Task: estimate the PET-OMat-S (machine-learned potential) result for hexagonal TaN [P6₃/mmc, #194].
Answer: volume 10.7 Å³ per atom
Experimentally, it has a volume of 9.89 Å³/atom (diffraction).